DFT results

1. SnSiO4 (F-43m): SCAN volume 22.2 Å³ per atom
2. BaPbSn$_{2}$O$_{6}$ (I4mm): PBEsol computed smallest direct gap 1.013 eV
3. WMoSe$_{4}$ (P-6m2): GFN1-xTB (tight binding) volume 19.3 Å³ per atom
4. CoCuAl (Imma), under an applied pressure of 4 GPa: MACE-MPA-0 (machine-learned potential) volume 12.3 Å³ per atom
5. K$_{2}$PdF$_{4}$ (I4/mmm): MACE-MPA-0 (machine-learned potential) volume 17.8 Å³ per atom
6. CuSnO$_{2}$ (P4/nmm): rVV10 density of states within about 0.2 eV of the Fermi level 0.375 states/eV per atom
7. RbNaH$_{2}$O$_{2}$ (Pm): PBEsol lattice constant a 4.214 Å, lattice constant b 4.015 Å, lattice constant c 5.914 Å, density 2.513 g/cm³, mean distance to the nearest neighbour 1.485 Å, β of the conventional cell 109.8 °
8. W$_{4}$S$_{3}$Se$_{2}$Te$_{3}$ (Pm): r²SCAN+rVV10 lattice constant a 5.975 Å, lattice constant b 3.307 Å, lattice constant c 14.01 Å, density 8.232 g/cm³, mean distance to the nearest neighbour 2.539 Å, β of the conventional cell 91.20 °
9. Rb$_{5}$CuSe$_{3}$ (P-62m): PBE (remark: doubtful) hole mass (harmonic mean over directions) 2.812 m_e
10. CdI2-type PdTe$_{2}$: PBE density of states within about 0.2 eV of the Fermi level 0.476 states/eV per atom, mean Fermi velocity 6.124 10⁵ m/s
11. Sn$_{5}$S$_{3}$Se$_{7}$ (Cm), (010) biaxial strain, ε = +2.4%: B3LYP computed band gap 1.57 eV
12. Hf3ZrC2N2 (C2/m), -2.4% biaxial strain in the (001) plane: PBE volume 11.8 Å³ per atom
13. AlB$_{2}$N$_{3}$ (Cm), (001) biaxial strain, ε = +1.2%: HSE06@PBE computed smallest direct gap 4.661 eV
14. B$_{3}$N$_{2}$P (Cm): GFN1-xTB (tight binding) volume 7.8 Å³ per atom
15. Pb2MgS2Se (P3m1): PBE formation energy -0.78 eV per atom
16. wurtzite SiGe: PBE formation energy 0.05 eV per atom
17. TiSi (Cmmm), +3% (001) biaxial strain, out-of-plane dimension fixed: LDA (remark: without LO-TO splitting) highest zone-center phonon 341 cm⁻¹
18. Ge$_{3}$Hf$_{3}$N$_{8}$ (P-6): TPSS electron effective mass 0.32 electron masses
19. PbSiS₄ (P4̄m2, #115): r²SCAN+rVV10 electron effective mass 0.23 electron masses
20. PrMn$_{10}$Si$_{2}$ (P4/nmm): PBE formation energy -0.15 eV per atom
21. In$_{2}$GaAl$_{3}$N$_{6}$ (Cm): SevenNet-0 (machine-learned potential) volume 12.5 Å³ per atom
22. InGaPAs (R3m), +2.4% biaxial strain in the (0001) plane: r2SCAN energy relative to the unstrained cell 12.55 meV/atom, mean in-plane stress, positive in tension 3.309 GPa
23. beta-NaFeO2-type MgSiN$_{2}$, (010) biaxial strain, ε = +1.2%: PBEsol volume 10.8 Å³ per atom
24. SrTl (Pm-3m): r2SCAN volume 33.7 Å³ per atom; vs expt.: volume 32.58 Å³/atom (diffraction)